Calculated properties

Be2PI in I-42d was studied in r²SCAN, where its average volume per atom equals 19.8 A^3/atom.

Within r²SCAN, Nb6Ni16Ge3As4 in R-3m is found to have an average volume per atom of 12.6 A^3/atom.

chromium(III) oxychloride in No. 59 was studied in r2SCAN+U+rVV10, where its average volume per atom equals 15.8 A^3/atom.

Within r²SCAN, Rh<sub>2</sub>Ir<sub>2</sub>Cu in No. 166 is found to have an average volume per atom of 13.6 A^3/atom.

OsIr<sub>2</sub> in No. 63 was studied in r²SCAN, where its average volume per atom equals 14.2 A^3/atom.

Within rev-vdW-DF2, DyO(NO3) in Aem2 is found to have an average volume per atom of 12.4 A^3/atom.

LiLa<sub>3</sub>Mg<sub>2</sub>Ag<sub>3</sub>As<sub>6</sub> in No. 8 was studied in r²SCAN, where its average volume per atom equals 23.6 A^3/atom.

TmMgScCS<sub>2</sub> in No. 156 was studied in r²SCAN, where its average volume per atom equals 16.9 A^3/atom.

Within r²SCAN, NaMn<sub>5</sub>Ir<sub>4</sub>As in No. 129 is found to have an average volume per atom of 15.1 A^3/atom.

Within r2SCAN+U, orthorhombic lanthanum chromium oxide is found to have an average volume per atom of 11.8 A^3/atom. Experimentally, it has a volume of 11.71 Å³/atom (298 K, diffraction).

Within HSEsol, BeIn15As15Se in R3m is found to have an average volume per atom of 27.1 A^3/atom.

PdPtHf<sub>15</sub>Ti<sub>7</sub>O<sub>48</sub> in No. 35 was studied in r2SCANh, where its average volume per atom equals 11.7 A^3/atom.